Simulation summary

r2SCAN predicts that Fe6NiRh5 [Immm] has an electronic DOS at the Fermi energy of 0.85 per eV per atom.
r2SCAN predicts that Mg<sub>3</sub>Pd<sub>2</sub>CuIn<sub>3</sub> [P-62m] has an elastic constant C<sub>11</sub> of 141 GPa, an elastic constant C<sub>12</sub> of 67.0 GPa, an elastic constant C<sub>13</sub> of 63.0 GPa, an elastic constant C<sub>33</sub> of 96.3 GPa and an elastic constant C<sub>44</sub> of 39.6 GPa.
r2SCAN gives Ba<sub>2</sub>In(OH)<sub>7</sub> [C2/c] an E<sub>f</sub> of -1.72 eV per atom.
r2SCAN gives NiIr<sub>5</sub>Ga<sub>4</sub> [P4/mmm] an unscreened Drude ħω_p of 4.14 eV, a minimum Drude plasma frequency over polarization directions of 3.18 eV, a position of the lowest plasmon resonance of 20.27 eV, a solar absorptance at zero transmittance of 44 %, a luminous transmittance T<sub>lum</sub> for a 10 nm thin film of 21 % and a hyperbolic bandwidth of 0.00 eV.
r2SCAN predicts that HfAu<sub>8</sub>Zn<sub>2</sub> [C2/m] has a Hf 5d partial density of states at the Fermi level per eV per Hf atom of 0.73, an Au 5d partial density of states at the Fermi level per eV per Au atom of 0.068 and a Zn 3d partial density of states at the Fermi level per eV per Zn atom of 0.005.
r2SCAN gives Pd<sub>2</sub>AgTl [P4/mmm] an average volume per atom of 17.2 Å³/atom.
r2SCAN+rVV10 predicts that CsRbNaAs [P63mc] has an E<sub>f</sub> of -0.48 eV per atom.
r2SCAN+U gives A-type Ce<sub>2</sub>O<sub>3</sub> a shear modulus of 44.8 GPa, a Young's modulus of 120 GPa, a Poisson's ratio σ of 0.34, a crystal density of 6.87 g/cm3, an incompressibility K of 121 GPa and a universal anisotropic index of 2.5. Measurements on it find a density of 6.86 g/cm³ (trigonal) and a bulk modulus of 107 GPa (hexagonal A-type, powder, 300 K, angle-dispersive X-ray diffraction in diamond anvil cell).
r2SCAN+rVV10 gives PbIn<sub>2</sub>Br<sub>6</sub> [R3] a calculated VBM–CBM gap of 2.17 eV.
r2SCAN gives Ca<sub>2</sub>Pt<sub>6</sub>Ge<sub>3</sub> [P-62m] a hyperbolic bandwidth of 0.00 eV and an interband ε<sub>2</sub> averaged over 800–2500 nm of 33.
r2SCAN predicts that HoIr<sub>3</sub>B<sub>2</sub> [P6/mmm] has an imaginary part of the dielectric constant due to interband transitions at 0.5 eV of 56, an imaginary part of the dielectric constant due to interband transitions at 0.75 eV of 41, an imaginary part of the dielectric constant due to interband transitions at 1 eV of 24, an imaginary part of the dielectric constant due to interband transitions at 1.25 eV of 21, an imaginary part of the dielectric constant due to interband transitions at 1.5 eV of 19 and an imaginary part of the dielectric constant due to interband transitions at 2 eV of 18.
r2SCAN predicts that LaY<sub>2</sub>ZrO [P4/mmm] has an ε<sub>1</sub> at 633 nm of -7.1 and an imaginary dielectric function ε<sub>2</sub>(633 nm) of 18.